Calculated properties

compound & symmetry & theory & atomic volume [Å^3/atom] & experiment \\
\hline
AlSe & R3m & hybrid DFT (HSE06) & 28 & - \\
Zn4TeSe3 & I-42m & DFT (r2SCAN) & 24 & - \\
AlHg2CuS4 & I-42m & r2SCAN+rVV10 & 22 & - \\
18R-SnSe2 & - & r2SCAN+rVV10 & 26 & SnSe2 (P-3m1): volume = 25.64 Å³/atom (diffraction) \\
MgBe2Se3 & Cc & hybrid DFT (HSE06) & 20 & - \\
Ni2Y6Li & Immm & DFT (r2SCAN) & 26 & - \\
delafossite AgLuO2 & - & hybrid DFT (HSE06) & 16 & - \\
USr3O6 & P2_1/c & DFT (r2SCAN) & 16 & volume = 16.09 Å³/atom (diffraction) \\
Dy3Sm2Ge4 & P2_1/c & DFT (r2SCAN) & 25 & - \\
Li2C6N9H2Cl & P1 & r2SCAN+rVV10 & 10 & - \\
L21 AlTaNi2 & - & revTPSS & 13 & - \\
BeMgSi2As4 & I-4 & r2SCANh & 21 & - \\
Al2CoHf & Cmcm & DFT (r2SCAN) & 15 & - \\
chalcopyrite GaCuS2 & - & hybrid DFT (HSE06) & 19 & volume = 18.75 Å³/atom (diffraction) \\
thortveitite-type Sc2Ge2O7 & C2/m & DFT (r2SCAN) & 12 & - \\
AlNi4Ge3 & Cm & DFT (r2SCAN) & 13 & - \\